We ran r2SCAN meta-GGA on rhombohedral TaTiPbKO6 (R3m, #160) and found that its calculated band gap is 2.9 eV. When KMo3S3 (P63/m) is calculated with r2SCAN meta-GGA, the width of the transparency window above the lowest plasmon is 1.23 eV, the hyperbolic bandwidth is 0.49 eV, the chroma √(a*² + b*²) is 9, the lightness L* is 66, the a* is 0.00 and the yellowness (b*) is -9. We ran r2SCANh on In16O17 (Cm) and found that its volume is 18 A^3/atom. We ran r2SCAN+U on WMo2O6 (P42nm) and found that its K_0 is 238 GPa. When monoclinic Ti2Bi2O7 (P21, #4) is calculated with r2SCAN meta-GGA, the ρ_calc is 7.38 g/cc, the E_hull (compound itself excluded from the hull) is 19 meV/atom and the cohesion energy is 5.49 eV atom⁻¹. We ran GGA-PBEsol on cubic Ni3Ba4H12 (Im-3m, #229) and found that its formation energy per atom is -0.5 eV atom⁻¹. We ran r2SCAN meta-GGA on orthorhombic Si2C5 (Pna21, #33) and found that its largest squared coupling factor of the longitudinal thickness mode is 6.2 %, its maximum longitudinal piezoelectric coefficient d_33 is 11.8 pC/N, its maximum longitudinal piezoelectric stress coefficient is 1.37 C/m², its largest transverse piezoelectric stress coefficient e31,f of a film clamped in plane is 1.28 C/m², its piezoelectric voltage coefficient g_33 along the direction of its maximum is 64.0 mV m/N and its maximum energy harvesting figure of merit e31,f²/ε is 7.6 GPa. When TlBiSe2 (R-3m) is calculated with HSE06 hybrid DFT, the calculated lowest direct bandgap is 0.45 eV. We ran r2SCAN+D4 on trigonal GeAs (P-3m1, #164) and found that its net spin moment is 0.0 μB per atom. When LiTiPtGa (F-43m) is calculated with an optimally tuned hybrid (PBE-based, with a spin-orbit correction), the calculated lowest direct band gap minus fundamental band gap from the optimally tuned hybrid is 0.35 eV. We ran r2SCAN meta-GGA on monoclinic HgAg4P12 (P21/c, #14) and found that its formation energy per atom is 0.0 eV atom⁻¹. When trigonal LuCa2S3 (P-3m1, #164) is calculated with r2SCAN meta-GGA, the formation energy per atom is -2.3 eV atom⁻¹. When triclinic BiCs4Sb3 (P-1, #2) is calculated with r2SCAN meta-GGA, the calculated band gap is 0.7 eV. When Cu3VO4 (I-42m) is calculated with r2SCAN+U with independent particles and r2SCAN+U's gap, the variation of the optical absorption onset with polarisation is 0.06 eV, the ion-clamped dielectric constant within the independent-particle approximation (IPA) is 10.76, the abs. coeff. (589 nm) is 56.56 per μm and the maximum theoretical power conversion efficiency (PCE) of a solar absorber layer 50 nm thick is 5.1 %. We ran r2SCAN meta-GGA on Li3CuS8 (R-3) and found that its ρ_calc is 2.70 g/cc, its E_hull (compound itself excluded from the hull) is 132 meV/atom, its cohesion energy is 3.16 eV atom⁻¹ and its density of states at the Fermi level is 0.57 per eV per atom. When Mn3Co2Ni (P-3m1) is calculated with r2SCAN meta-GGA, the shear modulus is 102 GPa and the Young's modulus of elasticity is 260 GPa. We ran r2SCAN meta-GGA on AlSi4C4N (Pmc21) and found that its ρ_calc is 3.23 g/cc, its E_hull (compound itself excluded from the hull) is 17 meV/atom and its cohesion energy is 6.30 eV atom⁻¹. We ran HSE06 hybrid DFT on rhombohedral Sn6Zn7K4Sb10 (R3c, #161) and found that its calculated band gap is 0.5 eV. When RbNaAl2Bi2Sb6 (Pmn21) (temperature: 600, phases: crystal) is calculated with r2SCAN+rVV10, the mean atomic volume of the crystalline phase from first-principles MD at 600 K is 33.80 A^3/atom. When hexagonal BePo (P63mc, #186) is calculated with r2SCAN meta-GGA, the shear modulus is 34 GPa and the Young's modulus of elasticity is 84 GPa. Experimentally, Bi2WO6 (orthorhombic Aurivillius, Pca21) has a highest zone-centre phonon of 816 cm⁻¹ (powder, 300 K, Raman). When Bi2WO6 (Aea2) is calculated with HSE06 hybrid DFT (remark: without LO-TO splitting), the highest Γ-point phonon frequency is 1007 cm⁻¹. We ran r2SCAN+rVV10 on cubic Bi3Pb (Im-3m, #229) and found that its formation energy per atom is 0.1 eV atom⁻¹. When tetragonal Ca4SrSe3 (I4mm, #107) is calculated with GGA-PBEsol, the shear modulus is 22 GPa and the Young's modulus of elasticity is 55 GPa. We ran r2SCAN meta-GGA on orthorhombic Ti2La3Ge2Si2N11 (Pba2, #32) and found that its shear modulus is 65 GPa and its Young's modulus of elasticity is 165 GPa.